Computed values

MgZnSSe in R3m; PET-OMAD-S (machine-learned potential); formation energy from the elements: -0.98 eV/atom
TiAlN2 in P4/nmm; DFT-PBEsol; formation energy from the elements: -1.65 eV/atom
ordered Zr0.25Ti0.75C in Pm-3m; DFT-PBEsol; formation energy from the elements: -0.84 eV/atom
ordered Mg0.25Zn0.75Te in I-42m; DFT-PBE; formation energy from the elements: -0.57 eV/atom
HfTaC2 in P4/nmm; DFT-r2SCAN; formation energy from the elements: -0.95 eV/atom
LaAuGe in P6_3mc; DFT-PBE; formation energy from the elements: -0.89 eV/atom
HfNbC2 in P-6m2; DFT-r2SCAN; formation energy from the elements: -0.27 eV/atom
CdZn2SeTe2 in I-4m2; DFT-PBEsol; formation energy from the elements: -0.44 eV/atom
VRuSi in F-43m; PET-OMAD-S (machine-learned potential); formation energy from the elements: -0.26 eV/atom
Ti3BPb in Pm-3m; DFT-PBEsol; formation energy from the elements: -0.38 eV/atom
HfNb2N3 in I4/mmm; optB88-vdW (remark: doubtful: it includes the strain energy of another functional's geometry); formation energy from the elements: -1.48 eV/atom
AlP2 in P6/mmm; PW91; formation energy from the elements: 0.35 eV/atom
GaB2N2P in I-4m2; DFT-PBEsol; formation energy from the elements: -0.40 eV/atom
Ag2CuAl in P3m1; PET-OMat-S (machine-learned potential); formation energy from the elements: -0.02 eV/atom
TiIrAl in I4mm; MACE-MPA-0 (machine-learned potential); formation energy from the elements: -0.75 eV/atom
Nb2ZrCN2 in P3m1; r2SCAN+SOC; formation energy from the elements: -1.19 eV/atom
TiTaC2 in R-3m; DFT-PBE; formation energy from the elements: -0.83 eV/atom
ordered Mg0.5Zn0.5Se in R-3m; PET-MAD-S 1.6 (machine-learned potential); formation energy from the elements: -0.98 eV/atom
full-Heusler HfNi2Sn in Fm-3m; DFT-r2SCAN; formation energy from the elements: -0.50 eV/atom
In4P3Bi in P-43m; DFT (LDA); formation energy from the elements: -0.08 eV/atom
chalcopyrite AgInSe2 in I-42d; PET-OMAD-S (machine-learned potential); formation energy from the elements: -0.37 eV/atom; vs observed: formation enthalpy -241.8 kJ/mol
ZnSiN2 in R3m; PBEsol+D3(BJ) (remark: doubtful: it includes the strain energy of another functional's geometry); formation energy from the elements: -0.64 eV/atom
ordered TaGe0.5Si1.5 in P4mm; PET-MAD-S 1.6 (machine-learned potential); formation energy from the elements: -0.29 eV/atom
NbTi3N4 in P4/mmm; DFT-PBEsol; formation energy from the elements: -1.73 eV/atom
TaNbCN in Pmm2; TPSS (remark: doubtful: it includes the strain energy of another functional's geometry); formation energy from the elements: -0.78 eV/atom
Nb2TaRu3 in P4/mmm; DFT-r2SCAN; formation energy from the elements: -0.29 eV/atom
Ca2ZnN2 in I4/mmm; DFT-PBEsol; formation energy from the elements: -0.81 eV/atom; vs observed: formation enthalpy -379 kJ/mol (298 K, calorimetry)
VNbCB in P3m1; DFT-PBEsol; formation energy from the elements: -0.57 eV/atom
Fe3Ag in Pm-3m; DFT-r2SCAN (remark: doubtful: it includes the strain energy of another functional's geometry); formation energy from the elements: 0.36 eV/atom
ordered CoGe0.25Si0.75 in R3; DFT (LDA); formation energy from the elements: -0.63 eV/atom
Ir2Sb in Fm-3m; MACE-MPA-0 (machine-learned potential); formation energy from the elements: 0.17 eV/atom
Zr2CN in R3m; PET-OMat-S (machine-learned potential); formation energy from the elements: -0.94 eV/atom